Formula; Space group; System; experiment; Theory; Remark; Result
NiCoGe2; #26; Li replacing Co, 25% Li; -; DFT-LDA; -; "unit cell dimension a 3.279 Å; b-axis length 5.797 Å; length of lattice vector c 5.354 Å; mean dopant-site bond length (CN = 10) 2.553 Å; volume change per atom 1.381 %"
SnTiHf2O8; #71; neutral Ti on the Hf site, 24-atom cell; -; DFT (PBEsol); -; "average outward movement of the atoms coordinating the defect site -0.069 Å; displacement d_max of the most displaced host atom 0.097 Å"
AlGaAsSb; #160; -; -; DFT (PBE); doubtful; "GH 30.23 GPa; E_Hill 76.05 GPa; c11 93.97 GPa; c12 33.52 GPa; c13 26.56 GPa; c33 109.8 GPa"
Al2GaAs3; #12; -; -; DFT (PBEsol); -; "unit cell dimension a 6.439 Å; b-axis length 11.27 Å; length of lattice vector c 3.732 Å"
alpha-NaFeO2-type potassium bismuth sulfide; -; -; band gap 1.55 eV (powder, diffuse reflectance); r2SCANh; -; "computed maximum gap around the Fermi energy 2.334 eV; computed energy of the lowest unoccupied state relative to the highest occupied state 2.334 eV"
GaInTe2; #6; freestanding sheet, 2 layers; -; HSE06 hybrid DFT; -; computed electronic band gap 1.44 eV
Ba2PtAuAs2; P-6m2; (11-20) surface, 8.8 Å film; -; PET-MAD-S 1.6 (machine-learned potential); -; E_surf 0.69 J/m2
B2 AlIr; Pm-3m; neutral Al-on-Ir antisite, 32-atom cell; -; DFT (PBEsol); doubtful; N(E) within ~0.4 eV of EF 0.258 states/eV per atom
TiHfW2O8; #47; -; -; DFT (PBE); -; mean atomic volume 11.6 Å3/atom
tantalum diphosphide; #139; neutral P vacancy, 27-atom cell, P-rich; -; DFT (PBE); -; ΔEf -0.55 eV
zinc-blende AlP; F-43m; -; -; DFT-LDA; -; "hole eff. mass (directional harmonic avg.) 0.337 m_e; GH 49.37 GPa; E_Hill 124.9 GPa; c11 133.4 GPa; c12 66.42 GPa; c44 64.03 GPa"
ScInAl2N4; I-4; Sn substituting for In, under -1% of biaxial strain in the (001) plane, 1 in 4; -; DFT (PBE); -; "computed maximum gap around the Fermi energy 2.437 eV; computed energy of the lowest unoccupied state relative to the highest occupied state 0.000 eV"
In; I4/mmm; (110) surface, 21.9 Å film; In (I4/mmm): work function 4.12 eV; DFT (PBE); -; work function φ 3.98 eV
Si5C3; #8; -; -; vdW-DF-C09; -; N(E) within ~0.2 eV of EF 0.119 states/eV per atom
FeSb; P63/mmc; (11-20) surface, 6.0 Å film; -; DFT (PBE); -; work function φ 4.44 eV
indium phosphide (110) surface; -; 12.5 Å film; bulk InP (F-43m): band gap 1.34 eV (298 K); HSE06@PBE; -; computed minimum vertical band gap 1.785 eV